DFT results

formula	symmetry	case	method	remark	result	experimental value
orthorhombic ThAsI	No. 62	-	r²SCAN+rVV10	-	average volume per atom 33.2 Å³ per atom	-
orthorhombic AgMoO6As	No. 33	-	HSE06 hybrid DFT	-	computed smallest direct gap 3.30 eV; computed E_g (with SOC) 3.17 eV	-
monoclinic potassium sodium aluminum telluride (KNa3Al4Te6)	No. 12	-	r2SCAN meta-GGA	-	bulk modulus K 23 GPa	-
orthorhombic calcium scandium oxide (Ca9Sc2O12)	No. 63	(001) slab	r2SCAN meta-GGA	-	specific surface energy 0.94 J/m2	-
Zn2GeSiAs4	I-4	(121) surface	r2SCAN meta-GGA	-	specific surface energy 0.85 J/m2	-
triclinic PdCu27LuSr13O28	No. 1	-	B3LYP	-	theoretical density 5.43 g/cc; energy above the convex hull of competing phases 28 meV per atom	-
ScMn6Sn7	R3m	-	r2SCAN meta-GGA	-	maximum local magnetic moment 3.76 Bohr magnetons; saturation magnetisation μ_0M_s 0.00 T; modulus of the electron spin polarization P(E_F) 0.00 %; energy of the lowest non-ferromagnetic order relative to the ferromagnetic state -52 meV per magnetic atom	-
orthorhombic lithium gold fluoride (LiAuF4)	No. 36	-	r²SCAN+rVV10	-	average volume per atom 12.5 Å³ per atom	LiAuF4 (C2/c): volume = 12.22 Å³/atom (diffraction)
tetragonal lanthanum gallium telluride (LaGa3Te6)	No. 140	-	r²SCAN+rVV10	-	bulk modulus K 31 GPa	-
orthorhombic GaLaO3	No. 62	ion: O, by: vacancy, directions: 1	a search for hops corrected in HSE06 (with a learned potential, which alone relaxed some or all structures)	-	O vacancy migration barrier along the lowest-energy path (HSE06) 0.35 eV	-
monoclinic Fe-Ni-Sn compound Fe4NiSn4	No. 12	-	r2SCAN meta-GGA	-	shear modulus 32 GPa; Young modulus 84 GPa	-
tetragonal Ta-Co-Au compound Ta3Co2Au3(001) surface	No. 123	-	r2SCAN meta-GGA	-	r²SCAN adsorption energy E_ads of molecularly adsorbed H2O -0.24 eV	-
trigonal zirconium hydride (Zr4H)	No. 156	-	r2SCAN meta-GGA	the magnetic order is undecided	net magnetization 0.06 μ_B/atom	-
X2-Dy2SiO5	-	-	r2SCAN meta-GGA	-	average volume per atom 12.8 Å³ per atom	-
rhombohedral Li-Cu-Al compound Li6CuAl2(10-11) surface	No. 166	-	r2SCAN meta-GGA	-	electron work function 3.32 eV	-
rhombohedral Ru-Pd compound RuPd	No. 166	-	r2SCAN meta-GGA	-	computed bandgap energy 0.00 eV	-